First-principles data

crystal	space group	observed	method	V/N [Å3/atom]
C2N2Se3	Pnma	volume 21.32 Å³/atom (125 K, diffraction)	rVV10	21.1